## Y2Sc2O (P4/mmm)
r2SCAN results
calculated band gap: 0.00 eV

## SrBaNH (P63mc)
DD-r2SCANH results
calculated band gap: 2.71 eV

## Pt2Fe3 (P63/mmc)
HSE06 results
calculated band gap: 0.00 eV

## ilmenite-type SnCaO3, -3% biaxial strain in the (0001) plane
HSE06 results
calculated band gap: 5.19 eV
observed: unstrained SnCaO3 (R-3): band gap 4.4 eV (powder, optical absorption)

## HP1-SiS2 (P21/c), +1.2% shear strain between [010] and [100]
BLYP+D3 results
calculated band gap: 2.90 eV

## ordered Mg0.25Zn0.75Ni (P4/mmm)
HSE06 results
calculated band gap: 0.00 eV

## Fe4EuCaSi4 (Cmmm), -2% biaxial strain in the (010) plane
SCAN+rVV10 results
calculated band gap: 0.00 eV

## WCrO6, sheet, on the lattice of WMoO6
PBEsol results
calculated band gap: 0.66 eV

## Cd2Zn2Se3Te (C2), -0.5% biaxial strain in the (001) plane
evGW0@r2SCAN results
calculated band gap: 1.85 eV

## beta-GaCuO2, -2.4% uniaxial strain along [001]
mBJ results
calculated band gap: 0.42 eV
observed: GaCuO2 (Pna21): optical gap 1.47 eV (at an unstated temperature, by diffuse reflectance, on a powder)

## SnPbSrO4 (Cmcm)
DD-RSH-CAM results
calculated band gap: 4.54 eV

## NbSi2C3 (P3m1), at 6 GPa
PBEsol results
calculated band gap: 0.00 eV

## MoZrSi (Pnma), +1.5% biaxial strain in the (001) plane
vdW-DF3-opt1 results
calculated band gap: 0.00 eV

## YRuF6 (R-3m), on the lattice of RuAuF6
WC results
calculated band gap: 0.00 eV

## GaCuPd2 (P4/mmm)
MGGAC results
calculated band gap: 0.00 eV

## NbW8 (I4/mmm), -3% biaxial strain in the (001) plane
r2SCAN results
calculated band gap: 0.00 eV

## ZrHfSeO5 (Pm)
MVS results
calculated band gap: 1.49 eV

## VB (I41/amd), at 10 GPa
vdW-DF-cx results
calculated band gap: 0.00 eV
observed: VB (Cmcm) at ambient pressure: band gap 0 eV (metallic, no gap)

## cyclododecasulfur (S), +1.6% biaxial strain in the (010) plane
GW (G₀W₀@r2SCAN) results
calculated band gap: 3.73 eV
observed: unstrained S (Fddd): band gap 2.5 eV

## AgMnS2 (P63/mmc)
HSE06 results
remark: doubtful
calculated band gap: 0.88 eV

## FeLiCs2C6N6 (Fm-3m)
PBEsol+SOC results
calculated band gap: 0.00 eV

## Sn5S6Te4 (P3m1), +1.6% biaxial strain in the (0001) plane
HSE06+D3(BJ) results
calculated band gap: 0.00 eV

## ScBN2 (C2/m), +2% uniaxial strain along [100], other dimensions held
PBEsol results
calculated band gap: 0.00 eV

## Sr5N2Se2 (C2/m)
DD-RSH-CAM results
calculated band gap: 1.84 eV

## Rb2SeCl6 (Fm-3m)
r2SCAN results
calculated band gap: 2.67 eV

## Cd2Ga2Sn3 (C2/c), P-1 order with 75% unlike pairs
r2SCAN results
calculated band gap: 0.00 eV

## LiSb3O4Br2 (Amm2), -1% biaxial strain in the (100) plane
DD-RSH-CAM results
calculated band gap: 2.92 eV

## TiBaSe3 (P3m1), +4.5% shear strain between [0001] and [11-20]
PBE0 results
calculated band gap: 1.88 eV
observed: unstrained TiBaSe3 (P31c): band gap 0.2 eV (lowest absorption edge in polarised infrared transmission)

## CuAgWNb (Pmm2)
HSE06 results
calculated band gap: 0.00 eV

## Ba4SrCdN2Bi2 (Cmmm)
HSE12 results
calculated band gap: 0.54 eV

## ordered Cd0.4Zn0.6Se (I-4m2), +1.2% biaxial strain in the (001) plane
LDA results
calculated band gap: 0.73 eV

## Mg2Sr3Sb4 (C2/m)
r2SCAN results
calculated band gap: 0.00 eV